[DFT-r2SCAN] Hf3TiRu2 (space group Amm2): DOS within ~0.2 eV of EF = 0.925 states/eV per atom
[DFT-PBEsol] Pb2NbIrO6 (space group Fm-3m) (remark: without LO-TO splitting): highest-frequency Γ mode without LO–TO splitting = 805 cm^-1
[DFT-PBEsol] Gd2S3-type yttrium oxide: heat of formation = -3.6 eV/atom [expt.: Y2O3 (Ia-3): formation enthalpy -3.9561 eV/atom]
[DFT-r2SCAN] LiZrCoSi (space group F-43m): directionally averaged hole effective mass (harmonic mean) = 1.150 m_0, modulus of rigidity (Hill average) = 91.59 GPa, VRH Young's modulus = 228.8 GPa, elastic modulus C11 = 262.7 GPa, elastic modulus C12 = 96.70 GPa
[SCAN] BAl4As4Sb (space group No. 119): theoretical bandgap = 0.5 eV
[rSCAN] Ni2Pd (space group No. 164), (0001)-plane biaxial strain: +0.75%: DOS within ~0.2 eV of EF = 1.230 states/eV per atom, average vF = 3.065 10⁵ m/s, spin polarization near EF = -75.68 %, max. atomic spin moment ms = 0.909 μ_B
[DFT (LDA)] C12H8AgN5O3 (space group No. 5): theoretical bandgap = 1.5 eV
[r2SCAN-L] Zr3Ru2Pt (space group P4/mmm), +1% biaxial strain in the (001) plane: DOS within ~0.2 eV of EF = 0.707 states/eV per atom, average in-plane stress (σxx + σyy)/2 (tensile > 0) = 1.920 GPa
[PET-OMat-S (machine-learned potential)] Ag12Ni3CuNb8 (space group No. 166) (remark: without LO-TO splitting): highest-frequency Γ mode without LO–TO splitting = 311 cm^-1
[HSE06+D3(BJ)] C4N5S3 (space group No. 2), at 1.5 gigapascals: DOS within ~0.4 eV of EF = 0.133 states/eV per atom
[DFT-HSE06] MnCaSb2 (space group No. 129), (001)-plane biaxial strain: +3% (remark: doubtful: so small a gap may close between the k-points): theoretical bandgap = 0.1 eV
[DSH] gallium trichloride (GaCl3) (space group No. 2), at 8 gigapascals: theoretical bandgap = 5.8 eV
[OFR2] Nb6V (space group R-3): DOS within ~0.2 eV of EF = 1.523 states/eV per atom
[r2SCAN+rVV10] Ge2SSe (space group Pmn21), +0.8% biaxial strain in the (010) plane: theoretical bandgap = 1.3 eV [expt.: unstrained Ge2SSe (alloy, Pnma): band gap 1.28 eV (optical absorption)]
[rMS-RPBEl] YMnNi4 (space group F-43m): volume per atom = 14 Å³ per atom
[GAM] Fe2NiPd (space group P4/nmm) (remark: doubtful: it includes the strain energy of another functional's geometry): heat of formation = 0.0 eV/atom